DFT results

With r²SCAN, we obtain for Ca2TiO4 in P42/ncm a volume of 12.4 Å3/atom.

Calculations on Tl9Ca2N in P-3m1, trigonal with r2SCAN+rVV10 yield a volume of 26.7 Å3/atom.

With r²SCAN, we obtain for Sn4AuCs3 in Pmmn, orthorhombic a volume of 43.9 Å3/atom.

Calculations on Sn4AsSe3 in R-3m, rhombohedral with r²SCAN yield a volume of 26.2 Å3/atom.

With r2SCAN+rVV10, we obtain for Bi2O3 in C2/c a volume of 16.4 Å3/atom. In the lab, Bi2O3 (P-421c) shows a volume of 16.88 Å³/atom (diffraction).

Calculations on BiPbIn in P-6m2, hexagonal with r²SCAN yield a volume of 30.9 Å3/atom.

With r²SCAN, we obtain for Cd17Y2 in R-3m, rhombohedral (no spin) a volume of 22.2 Å3/atom.

Calculations on VSbO4 in Cc, monoclinic with r2SCAN+rVV10 yield a volume of 12.2 Å3/atom.

With r²SCAN, we obtain for IrHf in Cmcm, orthorhombic a volume of 17.8 Å3/atom.

Calculations on Mg4As2N in I4/mmm, tetragonal with r²SCAN yield a volume of 16.8 Å3/atom.

Calculations on Pd5HgIn4 in R-3m with r²SCAN yield a volume of 17.4 Å3/atom.

Calculations on Li4Si2H in Cmmm, orthorhombic with r²SCAN yield a volume of 13.0 Å3/atom.

With r²SCAN, we obtain for LiCl3 in Pnma, orthorhombic a volume of 26.1 Å3/atom.

Calculations on Zr3CuTe6 in C2/m, monoclinic with PBEsol yield a volume of 27.6 Å3/atom.

Calculations on Dy2O2Te in C2/c, monoclinic with r²SCAN yield a volume of 19.2 Å3/atom. As measured, Dy2O2Te (I4/mmm) has a volume of 19.09 Å³/atom (diffraction).

Calculations on Sc3CaN4 in Pm-3m, cubic with r²SCAN yield a volume of 12.1 Å3/atom.